With PBEsol, we obtain for Zr4Co7Ge6 (Im-3m, cubic) (+0.8% (001) biaxial strain) a cell volume per atom of 14.0 Å³ per atom.
In the lab, Cd2SnO4 (phase not stated) shows an electron mass of 0.36 m_e (film, 7e+20 carriers per cm³, 298 K, degenerate n-type, sputtered, from real permittivity, optical Drude analysis). Calculations on inverse spinel cadmium orthostannate (Imma, orthorhombic) with r²SCAN yield an electron effective mass of 0.20 mₑ.
Calculations on ordered La4N2S1.5Se1.5 (Pm, monoclinic) with PBE yield an electron effective mass of 0.88 mₑ.
With PBEsol+U, we obtain for CuAlSn2P4 (I-4) an orientationally averaged effective hole mass (harmonic average) of 0.169 mₑ.
With WC, we obtain for PbSi5C3Ge3 (Pm) (remark: doubtful: it includes the strain energy of another functional's geometry) a ΔE_f of 0.30 eV atom⁻¹.
With GW (G0W0 from PBE), we obtain for ordered AlP0.5As0.5 (R3m, rhombohedral) (+1% (0001) biaxial strain) a theoretical E_g^dir of 2.936 eV.
With PBE, we obtain for ZrVC2 (R-3m, rhombohedral) (ε_[11-20] = -3.6%, uniaxial) a c-axis lattice parameter of 15.48 angstrom, a theoretical density of 6.433 g/cc, an avg. NN distance r_NN of 2.153 angstrom, a minimum first-shell distance around C of 2.110 angstrom, a longest C–X distance (X = first-shell neighbor) of 2.307 angstrom and an average transverse strain of 0.836 %.
With PBEsol, we obtain for GaBi (R-3m) a cell volume per atom of 25.5 Å³ per atom.
In the lab, NaTaO3 (orthorhombic, Pnma) shows a band gap of 4.1 eV (direct). Calculations on cubic sodium tantalum oxide with HSE06@PBE yield a theoretical E_g^dir of 4.832 eV.
In experiments on ScAs (Fm-3m), the volume is 20.39 Å³/atom (diffraction). With r²SCAN, we obtain for rock-salt ScAs (Fm-3m) a cell volume per atom of 20.6 Å³ per atom.
Calculations on L12 AgAu3 with r²SCAN (remark: doubtful) yield a DOS within ~0.2 eV of E_F of 0.260 states/eV per atom.
With MACE-MPA-0 (machine-learned potential), we obtain for Zr4HfCN4 (R3m, rhombohedral) a shear modulus (VRH average) of 148.4 GPa, a Hill Young's modulus E_H of 374.1 GPa, an elastic stiffness c11 of 452.0 GPa, an elastic stiffness c12 of 159.0 GPa, an elastic stiffness c13 of 172.3 GPa and an elastic stiffness c33 of 428.8 GPa.
Calculations on KBiZr2O6 (Fm-3m) with MACE-MPA-0 (machine-learned potential) yield a ΔE_f of -2.53 eV atom⁻¹.
With PBEsol, we obtain for Bi3Sb5 (R3m, rhombohedral) (+1.5% (0001) biaxial strain) a cell volume per atom of 32.3 Å³ per atom.
With PBE+D3(BJ), we obtain for TiMo2PtS8 (P3m1) a cell volume per atom of 17.7 Å³ per atom.
Experiment gives Mg0.5Zn0.5O (alloy) a band gap of 4.5 eV (film). With PBE+D3(BJ)+U, we obtain for ordered Mg0.5Zn0.5O (Pmc21, orthorhombic) (+2% strain along the [100] axis, no transverse cell relaxation) a theoretical band gap of 2.51 eV.